Computed values

Within r2SCAN, Pb3(AsO4)2 (C2) is found to have a volume per atom of 15.4 Å³/atom. In experiments on Pb3(AsO4)2 (P21/c), the volume is 15.04 Å³/atom (diffraction).